First-principles data

Y4Te3 [R-3m] was studied in mTASK, where its calculated band gap equals 0.00 eV. Sr2LaBiO6 [R-3] was studied in HISS, where its compression modulus equals 120 GPa. Li2PtO3 [C2/m] was studied in r²SCAN+D3(BJ), where its total (electronic + ionic) dielectric constant equals 16.0. Within DFT-r2SCAN, RbNaHgF6 [P312] is found to have a cell length a of 5.833 Å, a calculated density of 4.033 g/cm3 and a nearest-neighbor distance averaged over all atoms of 2.184 Å. Within DFT-PBEsol, In2Al2SbAs3 [Cm] is found to have a V/N of 26.8 Å^3/atom. Within DFT-r2SCAN, SiGe7 [Pmm2] is found to have a lowest zone-center optical phonon frequency (negative if imaginary) of 80.49 cm^-1, a mean κ_lat (T = 300 K) of 44.93 W/m-K and a mean phonon thermal conductivity κph at 300 K, excluding phonon-isotope scattering of 50.72 W/m-K. Au [Fm-3m] (-3% uniaxial strain along [001]) was studied in DFT-r2SCAN (remark: doubtful: the k-mesh, or the interpolation on it, may be too coarse), where its ρab (phonon-limited, 300 K) equals 2.886 μΩ·cm, its ρc (phonon-limited, 300 K) equals 2.834 μΩ·cm, its λe-ph equals 0.212 and its 300 K electron mean free path equals 30.78 nm. As measured, unstrained Au (Fm-3m) has a resistivity of 2.21 μΩ cm (at 293 K), a resistivity of 2.214 μΩ cm (polycrystal, 293 K, handbook value) and an electron–phonon coupling constant of 0.13 (femtosecond pump-probe reflectivity). CdO [R3m] was studied in DFT-PBEsol, where its lowest zone-center optical phonon frequency (negative if imaginary) equals 43.91 cm^-1. Within r²SCAN+rVV10, calcium pyrovanadate (Ca2V2O7) [P-1] (remark: doubtful: the cell isn't fully relaxed) is found to have a formation energy from the elements of -3.05 eV atom⁻¹. In experiments on it, the formation enthalpy is -3083 kJ/mol, or -2.905 eV/atom (298 K, Kubaschewski's thermochemical tables). Within DFT-r2SCAN, Co2NiGe2 [R3m] (+1.6% uniaxial strain along [11-20]) is found to have a lowest zone-center optical phonon frequency (negative if imaginary) of 127.0 cm^-1. Within DFT (LDA), chalcopyrite zinc silicon arsenide is found to have a formation energy from the elements of -0.17 eV atom⁻¹. Measurements on ZnSiAs2 (I-42d) find a formation enthalpy of -92.9 kJ/mol. Within DFT-HSE06, CaCdCu [P4/nmm] (remark: doubtful: it includes the strain energy of another functional's geometry) is found to have a formation energy from the elements of -0.13 eV atom⁻¹.